- wurtzite SiGe, under uniaxial strain of +2.4% in the [11-20] direction, other dimensions fixed: DFT-LDA (remark: doubtful: the gap is so narrow that the bands may be crossed or inverted) calculated band gap 0.11 eV [experimental value: Si0.5Ge0.5 (alloy, amorphous): optical gap 1.45 eV (film, hydrogenated a-Si,Ge:H, about 50 at.% Ge, glow discharge, Tauc plot)]
- Ta3Ge5 (Pmmm): DFT (PBE) density of states within about 0.2 eV of the Fermi energy 0.479 states/eV per atom
- β-gallium oxide (C2/m): MACE-MPA-0+D3(BJ) (machine-learned potential) E_form -2.09 eV per atom [experimental value: formation enthalpy -1089.8 kJ/mol (298 K)]
- Al4NAs3 (Pmm2): PET-OMat-S (machine-learned potential) B_0 79 GPa
- VNbO4 (Pbcn): SevenNet-0 (machine-learned potential) V/N 11.3 Å³/atom
- SiMo4Ge7 (Pm): r2SCAN meta-GGA density of states within about 0.4 eV of the Fermi energy 0.134 states/eV per atom
- InBP2 (P3m1), +3% [0001] uniaxial strain: revPBE V/N 19.1 Å³/atom
- Mg4As2Se (P-6m2): DFT (PBEsol) lowest optical-branch frequency at the BZ center (negative for an imaginary mode) 29.16 cm⁻¹
- rocksalt germanium monosulfide (Fm-3m): PET-OMAD-S (machine-learned potential) V/N 19.0 Å³/atom [experimental value: GeS (Pnma): volume 20.48 Å³/atom (diffraction)]
- SnGe2Si3N8 (C2), under biaxial strain of -2.4% in the (001) plane: r2SCAN meta-GGA maximum first-shell Sn–neighbour separation r_max 1.979 angstrom, (001) out-of-plane strain 1.475 %
- InAlP2 (P3m1): DFT (PBEsol) V/N 22.8 Å³/atom
- antimony (P63/mmc): DFT-LDA V/N 26.1 Å³/atom [experimental value: volume 25.11 Å³/atom (diffraction)]
- gallium nitride (P-6m2): DFT-LDA (remark: doubtful: it includes the strain energy of another functional's geometry) ΔE relative to the WZ phase 950.6 meV/atom
- cubic calcium ruthenium trioxide (Pm-3m), in the unit cell of SrRuO3: DFT (PBEsol) (remark: doubtful) magnetization M 0.36 Bohr magnetons per atom
- FePt2Ni (P-6m2): SevenNet-l3i5 (machine-learned potential) (remark: without LO-TO splitting) top zone-centre optical mode 227 cm⁻¹
- HfTi2N3 (P-3m1), under biaxial strain of -0.8% in the (11-20) plane: optB88-vdW (remark: doubtful: the k-mesh, or the interpolation on it, may be too coarse) density of states within about 0.2 eV of the Fermi energy 0.349 states/eV per atom